According to r²SCAN+U, rhombohedral LiMg2CoO4 (space group R-3m, #166) has a magnetic moment per atom of 0.0 μB/atom.
According to PBE, LiVO3 (space group C2/c) has a magnetic moment per atom of 0.0 μB/atom.
At the r²SCAN+U level, tetragonal CrReO4 (space group I41md, #109) (remark: the magnetic order is undecided) shows a magnetic moment per atom of 0.2 μB/atom.
According to r²SCAN+U, cubic TiV2O4 (space group Fd-3m, #227) has a magnetic moment per atom of 0.0 μB/atom.
At the HSEsol level, Ga2S3 (space group P6122) shows a magnetic moment per atom of 0.0 μB/atom.
According to r²SCANh, rhombohedral MnVF6 (space group R-3, #148) has a magnetic moment per atom of 0.0 μB/atom.
At the r²SCANh level, trigonal Sr3CaSb2O9 (space group P-3m1, #164) shows a magnetic moment per atom of 0.0 μB/atom.
At the r²SCAN+rVV10 level, tetragonal CsLuF4 (space group P4/mbm, #127) shows a magnetic moment per atom of 0.0 μB/atom.
At the r2SCAN level, orthorhombic IrCuB (space group Fdd2, #43) shows a magnetic moment per atom of 0.0 μB/atom.
At the r²SCANh level, monoclinic BeCrF4 (space group C2/c, #15) shows a magnetic moment per atom of 0.7 μB/atom.
At the r2SCAN level, K4Cu4Sn5Sb7 (space group R3m) shows a magnetic moment per atom of 0.0 μB/atom.
According to r2SCAN, tetragonal BaMoAl4Ge2 (space group P4/mmm, #123) has a magnetic moment per atom of 0.0 μB/atom.
At the PBE level, tetragonal KCr2F5 (space group P4/mmm, #123) shows a magnetic moment per atom of 0.0 μB/atom.
According to r²SCAN+U, orthorhombic Mg2CoMnO4 (space group Cmmm, #65) has a magnetic moment per atom of 0.0 μB/atom.
At the r²SCAN+rVV10 level, hexagonal BaIn2Sb2 (space group P63/mmc, #194) shows a magnetic moment per atom of 0.0 μB/atom.
According to r²SCAN+U, trigonal LiCdFeF6 (space group P-31c, #163) has a magnetic moment per atom of 0.0 μB/atom.
According to PBE, monoclinic Ca2TaN3 (space group Cc, #9) has a magnetic moment per atom of 0.0 μB/atom.
According to r²SCAN+U, monoclinic Li2CoSiO4 (space group Pm, #6) has a magnetic moment per atom of 0.0 μB/atom.
According to r²SCAN+U, tetragonal K4Mn3F12 (space group I4/mmm, #139) has a magnetic moment per atom of 0.0 μB/atom.
According to r2SCAN, orthorhombic PtAuPb (space group Cmcm, #63) has a magnetic moment per atom of 0.0 μB/atom.
According to r2SCAN, Rh2Pt5B (space group P-6m2) has a magnetic moment per atom of 0.1 μB/atom.
According to PBE, rhombohedral CsSmTe2 (space group R-3m, #166) (remark: 4f moments left out) has a magnetic moment per atom of 0.0 μB/atom.
At the r2SCAN level, orthorhombic CrSbSe3 (space group Pnma, #62) shows a magnetic moment per atom of 0.6 μB/atom. Measurements on CrSbSe3 (Pnma) find a saturation moment per atom of 0.6 μB (polycrystal, saturation magnetisation by VSM at 1.8 K).
According to r²SCAN+U, Cr5F12 (space group C2/m) has a magnetic moment per atom of 0.6 μB/atom.
At the r2SCAN level, Ti2Mo2C3P (space group P63/mmc) shows a magnetic moment per atom of 0.0 μB/atom.
At the r²SCAN+U+rVV10 level, tetragonal Rb2CoPtCl6 (space group P4/mmm, #123) shows a magnetic moment per atom of 0.0 μB/atom.
According to r2SCAN, LiFe2O3 (space group P21) has a magnetic moment per atom of 0.0 μB/atom.
At the HSE06 level, Li4IrO4 (space group Pmmm) shows a magnetic moment per atom of 0.0 μB/atom.
At the r2SCAN level, tetragonal TiWO4 (space group I41md, #109) shows a magnetic moment per atom of 0.0 μB/atom.
At the r2SCAN level, tetragonal Hf2VCo4NiB2 (space group P4/mbm, #127) shows a magnetic moment per atom of 0.4 μB/atom.
At the r2SCAN level, cubic LiGd2Os (space group Fm-3m, #225) shows a magnetic moment per atom of 3.7 μB/atom.
At the r2SCAN level, orthorhombic MgPb5 (space group Cmcm, #63) shows a magnetic moment per atom of 0.0 μB/atom.